Simulation summary

formula; space group; case; functional; remark; magnetic moment [μ_B/atom]; expt.
Rh₂Ni₃; Immm; -; r2SCAN+rVV10; -; 0.90; -
MoGaO₃; P2₁/m; -; HSE; not the ground state; 0.60; -
CuAlF₆; R3̄; -; r2SCAN+D3(BJ)-ATM; -; 0.25; -
VAu; P4/nmm; at 16 GPa; HSE; -; 0.46; -
Fe₉Zn₂Cd; Cmmm; -; HSE; -; 2.16; -
NdTeF; Cmme; -; GGA-PBEsol; -; 0.00; -
Nb2IrCo3; R-3m; on the lattice of Zr2IrCo3; WC; -; 0.35; -
pyrochlore Lu₂V₂O₇; -; ε_[110] = -1.2%, uniaxial; GGA-PBEsol; -; 0.18; unstrained Lu2V2O7 (pyrochlore, Fd-3m): saturation moment per atom 0.169 μB (4.2 K)
rhombohedral LaFeO3; R-3c; -1% uniaxial strain along [0001]; r2SCAN-L; -; 0.80; unstrained LaFeO3 (orthorhombic perovskite, Pnma): saturation moment per atom 0.0088 μB (single crystal, in a saturating field, weak ferromagnetic moment of canted antiferromagnet, bulk)
Cs₂LiMoF₆; Fm3̄m; -; Hartree-Fock; -; 0.30; -
Ti2Cd; P63/mmc; -; LDA; -; 0.00; -
VS2; Pa-3; on the lattice of MnS2; r²SCAN; -; 1.00; -
Sr2FeAuP2; P-6m2; -; HISS; not the ground state; 0.58; -
MgVO₃; Cmcm; -; mTASK; -; 0.20; -
WCoIr; Imm2; -; r2SCAN+SOC; -; 0.44; -
ZrTiZn4; F-43m; -; r²SCAN; -; 0.43; -
Fr₂MoOI₅; I4mm; ε_[110] = -3%, uniaxial; r²SCAN; not the ground state; 0.11; -
CaLa2CrO6; R-3; -; r²SCAN; -; 0.20; -
Mn₄S₃Se; Cm; -; GGA-PBEsol; not the ground state; 2.35; -
Ti₃Mg₂; R3̄m; under biaxial strain of -2.4% in the (0001) plane, other dimensions fixed; LDA (VWN); -; 0.28; -
FeCo₂Ga; Fm3̄m; biaxial ε∥ = +1.6%, (001) plane; HSE; -; 1.54; unstrained FeCo2Ga (Fm-3m): saturation moment per atom 1.292 μB
EuFCl; P4/nmm; -; r²SCAN; -; 2.33; -
hexagonal InFeO₃; -; external pressure of 12 GPa; GGA-PBEsol; not the ground state; 0.54; -
Sn₂Mn₂S₃Te; Pm; -; GGA-PBEsol; -; 0.00; -